First-principles data

- rhombohedral TiGaO₃ (R3c, no. 161): DFT (LDA) mean atomic volume 9.9 Å^3/atom
- rock-salt CaTe (Fm3̄m, no. 225), pressure: 0.5 GPa: SevenNet-0 (machine-learned potential) mean atomic volume 32.4 Å^3/atom [experiment: CaTe (Fm-3m) at ambient pressure: volume = 31.93 Å³/atom (diffraction)]
- tetragonal PbTiO₃, +2.4% (100) biaxial strain: DFT-PBE mean atomic volume 14.4 Å^3/atom [experiment: unstrained PbTiO3 (P4mm): volume = 12.63 Å³/atom (diffraction)]
- Zr2CN (Pmmn): DFT (LDA) mean atomic volume 12.0 Å^3/atom
- trigonal PbGe₂SiO₈ (P3m1, no. 156): SevenNet-0 (machine-learned potential) mean atomic volume 23.0 Å^3/atom
- rhombohedral Ta₄SnSe₁₀ (R3m, no. 160), -1.2% (0001) biaxial strain: PBE+D3(BJ) mean atomic volume 21.5 Å^3/atom
- marcasite FeS2 (Pnnm): TPSS mean atomic volume 13.6 Å^3/atom [experiment: volume = 13.61 Å³/atom (diffraction)]
- tetragonal Bi₂S₂Te (I4/mmm, no. 139), pressure: 2 GPa: SCAN mean atomic volume 26.7 Å^3/atom
- rhombohedral ordered Sn₀.₁₂₅Si₀.₈₇₅C (R3m, no. 160): DFT-PBE mean atomic volume 11.2 Å^3/atom
- tetragonal ordered Ca₃AsCl₁.₅Br₁.₅ (P4mm, no. 99): SevenNet-0 (machine-learned potential) mean atomic volume 28.9 Å^3/atom
- hexagonal ordered Ge₁.₅Si₁.₅N₄ (P6̄, no. 174): DFT (LDA) mean atomic volume 11.2 Å^3/atom
- monoclinic Al₃P₂As (Cm, no. 8): GFN1-xTB (tight binding) mean atomic volume 21.4 Å^3/atom
- cubic Laves phase ZrV₂, -1.2% (001) biaxial strain: r2SCAN+rVV10 mean atomic volume 16.3 Å^3/atom [experiment: unstrained ZrV2 (Fd-3m): volume = 17.01 Å³/atom (diffraction)]
- orthorhombic Ti₂HfCN₂ (Imm2, no. 44): DFT-PBEsol mean atomic volume 10.3 Å^3/atom
- cubic NaCd₂ (Fd3̄m, no. 227): SevenNet-0 (machine-learned potential) mean atomic volume 25.5 Å^3/atom
- monoclinic ordered PbS₀.₅Se₀.₅ (C2/m, no. 12), +2% (001) biaxial strain: PET-MAD-S 1.6 (machine-learned potential) mean atomic volume 28.8 Å^3/atom